First-principles data

Task: estimate the DFT (r2SCAN) result for γ-MoC (P-6m2) (at 20 GPa).
Answer: resistivity from phonons at 300 K (in the basal plane) 6.292 μΩ cm, resistivity from phonons at 300 K (along c) 7.891 μΩ cm, electron-phonon coupling constant λ 0.172 and electrons' mean free path at 300 K 26.98 nm
Experiment gives MoC (phase not stated) at ambient pressure a resistivity of 49 μΩ cm (293 K) and an electron–phonon coupling constant of 0.67.

Task: estimate the DFT (r2SCAN) result for rocksalt hafnium carbide (Fm-3m) (ε_biax = +1% in the (001) plane).
Answer: resistivity from phonons at 300 K (in the basal plane) 14.55 μΩ cm, resistivity from phonons at 300 K (along c) 13.52 μΩ cm, electron-phonon coupling constant λ 0.199 and electrons' mean free path at 300 K 22.80 nm
Experimentally, unstrained HfC (rock salt, Fm-3m) has a resistivity of 45 μΩ cm.

Q: What does DFT-PBEsol give for hexagonal close-packed zinc?
A: The resistivity from phonons at 300 K (in the basal plane) is 5.951 μΩ cm, the resistivity from phonons at 300 K (along c) is 7.314 μΩ cm, the electron-phonon coupling constant λ is 0.472 and the electrons' mean free path at 300 K is 15.41 nm.
In experiments on it, the resistivity is 5.9 μΩ cm (hexagonal, single crystal, in the basal plane, 298 K), the resistivity is 6 μΩ cm (along c, heading says room temperature, text says near 0 C) and the electron–phonon coupling constant is 0.38 (by McMillan's formula, from measured Tc with mu* = 0.13).

Q: What does DFT (r2SCAN) give for TaRe2 (P-3m1)?
A: The resistivity from phonons at 300 K (in the basal plane) is 13.70 μΩ cm, the resistivity from phonons at 300 K (along c) is 16.48 μΩ cm, the electron-phonon coupling constant λ is 0.815 and the electrons' mean free path at 300 K is 4.716 nm.

Q: What does DFT-PBEsol give for rutile-type ruthenium dioxide?
A: The resistivity from phonons at 300 K (in the basal plane) is 39.19 μΩ cm, the resistivity from phonons at 300 K (along c) is 40.62 μΩ cm, the electron-phonon coupling constant λ is 0.930 and the electrons' mean free path at 300 K is 4.365 nm.
Measurements on it find a resistivity of 35 μΩ cm (rutile, 300 K) and a resistivity of 36 μΩ cm (along c, 295 K, AC four-probe).

Q: What does DFT (r2SCAN) give for TiAl3 (I4/mmm) (on the lattice of VAl3)?
A: The resistivity from phonons at 300 K (in the basal plane) is 8.040 μΩ cm, the resistivity from phonons at 300 K (along c) is 8.311 μΩ cm, the electron-phonon coupling constant λ is 0.157 and the electrons' mean free path at 300 K is 18.01 nm.
Experimentally, TiAl3 (I4/mmm) has a resistivity of 20 μΩ cm (film, approximate value).

Q: What does DFT-PBEsol give for AuCu3-type YIn3 (Pm-3m) (ε_biax = -4.5% in the (001) plane)?
A: The resistivity from phonons at 300 K (in the basal plane) is 11.47 μΩ cm, the resistivity from phonons at 300 K (along c) is 14.95 μΩ cm and the electrons' mean free path at 300 K is 10.16 nm.
In experiments on unstrained YIn3 (Pm-3m), the resistivity is 8 μΩ cm (single crystal, 295 K, four-wire resistance).

Q: What does DFT (r2SCAN) give for Be (beryllium) (P6_3/mmc) (remark: doubtful)?
A: The resistivity from phonons at 300 K (in the basal plane) is 2.889 μΩ cm.
As measured, it has a resistivity of 3.67 μΩ cm (single crystal, in the basal plane, 300 K, residual resistivity ratio 15.5).